Computed values

crystal & symmetry & system & method & remark & result & experimental value \\
\hline
ilmenite-type ZnTiO3 & R-3 & gap: HSE06, wavelength: 589, thickness: 500 & r²SCAN with independent particles and HSE06's gap & - & spread of the onset of absorption between polarisations 0.10 eV; absorption coefficient at 589 nm 0.00 per μm; limiting solar efficiency of a film 500 nm thick 0.0 %; electronic permittivity by independent particles 4.81; Abbe number 26.5 & - \\
Tl$_{2}$Ti$_{2}$O$_{5}$ & C2/m & - & HSE & - & volume 16.4 Å³/atom & - \\
ordered Ta$_{0.2}$Nb$_{0.8}$C & Immm & - & r²SCAN & - & bulk modulus 318 GPa & - \\
strontium pyroborate & P2$_{1}$/c & - & r²SCANh, of the electrons alone, at long wavelengths & - & birefringence 0.086; refractive index 1.632 & - \\
MgIrIn2 & Cmcm & - & r²SCAN & - & volume 20.2 Å³/atom & - \\
cubic NdCu3Fe4O12 & Im-3, cubic & - & Meep, on r²SCAN+U with the gap of HSE06 & - & wire-grid extinction ratio at 365 nm 8.8 dB; wire-grid transmittance at 365 nm 73 % & - \\
Hg2CdZnS4 & I-42m & - & r²SCAN+rVV10 & - & density 6.19 g/cm³; energy above competing phases 29 meV/atom; cohesive energy 2.63 eV/atom & - \\
Os$_{3}$Ge$_{7}$ & Im-3m & - & r²SCAN & - & net magnetic moment 0.00 μB/atom & - \\
La$_{2}$SbO & P4/nmm & - & r²SCAN & - & resistivity times mean free path 22.3 10⁻¹⁶ Ω m²; resistivity times mean free path, along the best axis 16.0 10⁻¹⁶ Ω m²; resistivity times mean free path, along the worst axis 106.6 10⁻¹⁶ Ω m²; spin polarisation of the current, negative for the minority spin 0.00 % & - \\
CeOBr2 & P63/mmc & - & HSE06+D3 & - & calculated least direct gap 2.13 eV; density 5.88 g/cm³; energy above competing phases 82 meV/atom & - \\
CuIrO$_{4}$ & Cmmm & double counting: fixed, bands: r2scan, kelvin: 600 & r²SCAN+DMFT at 600 K with a fixed double counting, paramagnetic, with an assumed rate for phonons & with mostly assumed scattering & paramagnet's resistivity at 600 K by DMFT 94 μΩ cm; paramagnet's Seebeck coefficient at 600 K by DMFT -5.5 μV/K & - \\
CuV2Te4 & C2/m & - & r²SCAN & the magnetic order is undecided & net magnetic moment 0.55 μB/atom & - \\
Sc$_{3}$Al(21-30) surface & P6$_{3}$/mmc & - & r²SCAN & - & surface energy 1.45 J/m2 & - \\
RuRh$_{4}$(01-12) surface & R-3m & - & r²SCAN & - & surface energy 2.57 J/m2 & - \\
ZrSn$_{2}$O$_{6}$ & P4$_{2}$/mnm & - & r²SCAN & - & net magnetic moment 0.00 μB/atom & - \\
strontium metavanadate & Pbcn & no spin & r²SCAN & - & volume 12.6 Å³/atom & SrV2O6 (Pnma): volume 12.49 Å³/atom (diffraction) \\